Simulation summary

* rock salt PbSe (No. 225): r2SCAN ρ 8.064 g/cc, ⟨d_NN⟩ 3.089 Å, lattice constant a 6.177 Å, average Pb-site bond length (4 nearest neighbors) 3.089 Å; vs experimental value: density = 8.15 g/cm³ (cubic), a = 6.117 Å (cubic)
* Bi₂O₂Te (No. 139), ε_[001] = +3%, uniaxial: HSE03 (remark: without LO-TO splitting) highest Γ-point phonon frequency 401 cm⁻¹
* CsRbHCl (R3m), +1.6% biaxial strain in the (0001) plane, other dimensions held: GW (G₀W₀@PBE) theoretical band gap 5.42 eV
* Co4HfNbSi4 (Cmmm), +0.8% uniaxial strain along [100]: HSE12s average DOS within approximately ±0.2 eV of the Fermi level 0.301 states/eV per atom, strain energy per atom 1.007 meV atom⁻¹, axial stress under uniaxial loading (tensile positive) 3.078 GPa
* Ba₅OSe₄ (No. 71): MACE-MPA-0 (machine-learned potential) frequency of the lowest Γ-point optical mode (negative values denote imaginary frequencies) -116.9 cm⁻¹
* YNi₄Ge (No. 65): PET-OMat-S (machine-learned potential) V/N 14.0 Å³/atom
* SbOCl (No. 129): HSE06+D3 theoretical band gap 2.71 eV
* Na2PbGeBr6 (R3), at 3 GPa: PBEsol (remark: without LO-TO splitting) highest Γ-point phonon frequency 201 cm⁻¹
* BaGeF6 (R-3): PBEsol m_e* 0.65 m0
* BaSnO3 (Cmcm): evGW0@r²SCAN theoretical direct band gap 4.008 eV; vs experimental value: BaSnO3 (cubic perovskite, Pm-3m): smallest direct gap = 3.57 eV (single crystal, 300 K, STEM-EELS)
* Pb₃ZnS₂Se₂ (No. 160): LDA V/N 23.9 Å³/atom
* Ba₃STe₂ (No. 164): PBEsol theoretical direct band gap 1.732 eV
* V₃MoN₄ (No. 187): PBEsol E_f -1.19 eV/atom
* 1T-VTe₂: HSE06+D3(BJ) theoretical band gap 0.00 eV
* Cs2CdSnI6 (Fm-3m): HSE06 ρ 4.565 g/cc, ⟨d_NN⟩ 3.274 Å, lattice constant a 12.23 Å, average I-site bond length (2 nearest neighbors) 3.058 Å
* Ag₂AlBTeSe₃ (No. 1): PET-OMAD-S (machine-learned potential) polycrystalline shear modulus in the Voigt-Reuss-Hill approximation 20.46 GPa, polycrystalline Young's modulus (Hill) 54.47 GPa, frequency of the highest optical mode at Γ in the computed cell 550.1 cm⁻¹, ΔH_mix relative to Ag₂AlBSe₄ (I4̄) and Ag₂AlBTe₄ (I4̄) 6.286 meV atom⁻¹, Poisson's ratio (Hill) 0.331, polycrystalline P-wave velocity 3.761 km/s
* Pt₄Au (No. 12): vdW-DF3-opt1 average DOS within approximately ±0.2 eV of the Fermi level 1.450 states/eV per atom
* In2BNP2 (Cm), -2.25% uniaxial strain along [001]: r2SCAN lattice constant a 11.88 Å, b lattice parameter 3.629 Å, c 5.176 Å, ρ 5.154 g/cc, ⟨d_NN⟩ 1.933 Å, shortest center-to-vertex distance in the In coordination polyhedron 2.202 Å
* Cu₄MnSe₄ (No. 121), under 16 GPa pressure: N12 average DOS within approximately ±0.2 eV of the Fermi level 0.312 states/eV per atom, spin polarization ratio near the Fermi energy 99.95 %, largest local spin magnetic moment μ_spin 2.798 Bohr magnetons
* ZrIr2Li (P4/mmm): HSE06 (remark: doubtful) average band velocity magnitude at E_F 5.404 10⁵ m/s
* MgYScPt₂ (No. 119): HISS V/N 20.8 Å³/atom
* CsYIn2I4Br2 (P1), +1% uniaxial strain along [001]: r2SCAN frequency of the lowest Γ-point optical mode (negative values denote imaginary frequencies) 25.03 cm⁻¹, direction-averaged n(0) 1.962
* GaAl₂P₃ (No. 44), uniaxial [100] strain of +2%, laterally clamped: LDA theoretical direct band gap 1.899 eV
* 2H delafossite YCuO₂, under 5 GPa pressure: PBEsol frequency of the lowest Γ-point optical mode (negative values denote imaginary frequencies) 28.16 cm⁻¹
* ordered W₀.₇₅Mo₀.₂₅Si₂ (No. 123): PET-OMAD-S (machine-learned potential) compression modulus 211 GPa
* Ta₂PtCu₃ (No. 166): PET-MAD-S 1.6 (machine-learned potential) E_f -0.13 eV/atom
* KGdTe₂ (No. 166), ε_[0001] = +1.6%, uniaxial: PBEsol frequency of the lowest Γ-point optical mode (negative values denote imaginary frequencies) 84.89 cm⁻¹
* KAgC₂ (No. 123), ε_biax = -1.5% in the (110) plane: r²SCAN+D3(BJ)-ATM V/N 22.8 Å³/atom
* Mn3Pt (P4mm): LDA (remark: not the ground state) V/N 11.4 Å³/atom; vs experimental value: Mn3Pt (Pm-3m): volume = 14.08 Å³/atom (diffraction)
* Fe₄Al₃ (No. 139), uniaxial [001] strain of +4.5%, laterally clamped: r2SCAN average DOS within approximately ±0.2 eV of the Fermi level 0.486 states/eV per atom, spin polarization ratio near the Fermi energy -30.05 %, largest local spin magnetic moment μ_spin 2.702 Bohr magnetons, strain energy per atom 13.76 meV atom⁻¹, axial stress under uniaxial loading (tensile positive) 7.284 GPa
* Au₂HgSiS₂Se₂ (No. 5), fixed Ag₂HgSiS₂Se₂ cell: HSE06 theoretical band gap 2.08 eV
* AgYSSe (No. 160): PBEsol (remark: without LO-TO splitting) highest Γ-point phonon frequency 238 cm⁻¹